Simulation summary

1. double perovskite Ba₂MnO₆W, gap: HSE06, wavelength: 589, thickness: 500: r²SCAN+U with independent particles and HSE06's gap, at 589 nm refractive index n at 589 nm (below the direct band gap) 2.19, refractive-index anisotropy Δn at 589 nm (when below the direct energy gap) 0.000
2. BaI₆Sr₂ (space group C2/c): r2SCAN meta-GGA density 4.23 g/cc, E_hull (compound itself excluded from the hull) 15 meV atom⁻¹, crystal binding energy relative to isolated atoms 3.44 eV/atom
3. RuGa15Bi8P8 (space group P1): HSEsol E_f -0.15 eV/atom
4. Al₅Lu₃O₁₂ garnet: an estimate of Ce³⁺'s light (r²SCAN+U ΔSCF and a learned potential's force constants) estimated Stokes shift for trivalent cerium 0.23 eV, estimated PL linewidth of each Ce(III) doublet component at T = 300 K 207 meV
5. Ga₄Y₃Zn₇ (space group C2/m), Pᵢ defect: r2SCAN meta-GGA ΔV_rel(P_i) 24.4 Å³, M_tot(host cell + one P atom) − M_tot(host cell) 0.00 μ_B
6. (105) Os₂Ta₂Tb surface (space group I4/mmm): r2SCAN meta-GGA specific surface energy 2.14 J/m²
7. Cr₈F₄₈Mo₇Ti (space group R3̄): r²SCAN+U highest magnetic moment on any atom 2.39 μ_B, volume magnetization μ0M 0.06 T, lowest energy among non-FM spin configurations, referenced to FM -7 meV per magnetic atom
8. α-CoSn₃: r2SCAN meta-GGA E_f 0.09 eV/atom
9. (011̄2) HgLi₄Mg surface (space group P3̄m1): r2SCAN meta-GGA workfunction 3.42 eV
10. AgBiOS (space group P4/nmm): r²SCAN+rVV10 atomic volume 17.6 Å3/atom
11. AlGaO₂ (space group Ima2): r2SCAN meta-GGA E_f -2.21 eV/atom
12. CaH₄Rb₂ (space group I4/mmm): an optimally tuned hybrid (PBE-based) tuned short-range Fock exchange fraction α 45.1 %, spread of the Wannier function used for tuning 1.82 Å²
13. B₅CdK₃O₁₀ (space group P2₁/c): HSE06 hybrid DFT computed electronic band gap 5.67 eV
14. Mo₃Ti (space group Immm): r2SCAN meta-GGA magnetic moment per atom 0.00 μ_B/atom
15. LiMn₃O₆ (space group I4₁/amd): r2SCAN meta-GGA E_f -2.09 eV/atom
16. NNa₂O₂₄P₅Zr₄ (space group C2), no spin: HSE06 hybrid DFT computed direct band gap 5.89 eV, density 3.20 g/cc
17. AuBeTa (space group Cmcm): r2SCAN meta-GGA magnetic moment per atom 0.00 μ_B/atom
18. GaGeTh (space group I4₁md), no spin: r2SCAN meta-GGA atomic volume 22.4 Å3/atom
19. n = 3 Ruddlesden–Popper O₁₀Sr₄Ti₃, Pb_Ti defect: the study of a defect (r²SCAN, against HSE06's band edges, with one trapped carrier's self-interaction removed) formation energy of the defect with the Fermi level at mid-gap, under growth conditions that favour it 1.21 eV
20. NaO₈Ta₃ (space group Ibam), V_O× defect: r2SCAN meta-GGA change in net magnetic moment per vacancy 0.00 μ_B
21. C₃Ta₂V₂ (space group R3̄m): r2SCAN meta-GGA shear modulus 139 GPa, E-modulus 356 GPa
22. CaLa₂Se₄ (space group I4̄2d): r²SCAN+rVV10 E_f -2.35 eV/atom
23. Ca₄Co₄O₃₂P₈RaSr₃ (space group P1): r²SCAN+U computed SOC-corrected band gap 3.48 eV
24. AuInSe₂ (space group R3̄m): r²SCAN+rVV10 density 7.20 g/cc, E_hull (compound itself excluded from the hull) 62 meV atom⁻¹, crystal binding energy relative to isolated atoms 3.32 eV/atom
25. Mn2ScO4 (space group Imma): r2SCAN meta-GGA highest magnetic moment on any atom 3.89 μ_B, volume magnetization μ0M 0.00 T, lowest energy among non-FM spin configurations, referenced to FM -54 meV per magnetic atom
26. WC (space group Fm-3m): r2SCAN meta-GGA E_f 0.32 eV/atom [measured: WC (hexagonal, P-6m2): formation enthalpy -38.1 kJ/mol (298 K, error above 10%)]
27. C₆Hf₅Ta (space group C2/m): r2SCAN meta-GGA E_surf for the lowest-energy termination of the most easily formed face 1.79 J/m², work function of the most stable termination of the lowest-energy surface 3.71 eV
28. HfN₄Zr₂ (space group Cmcm), Mgᵢ defect: r2SCAN meta-GGA (remark: may include the filling of a band) interstitial magnesium binding energy -0.90 eV, insertion voltage for a single Mg atom -0.45 V
29. (001) C₃CrY₃ surface (space group Cmcm): r²SCAN+rVV10 workfunction 3.49 eV
30. (010) InLiSe₂ surface (space group Pna2₁): DD-RSH-CAM, as a correction to r²SCAN EA (DD-RSH-CAM) 3.75 eV, DD-RSH-CAM ionization potential of the most stable surface 7.05 eV
31. (211) L21 AlCo₂Nb surface: r2SCAN meta-GGA workfunction 3.91 eV
32. Hf₅NiSb₃ (space group P6₃/mcm): r²SCAN+rVV10 atomic volume 19.7 Å3/atom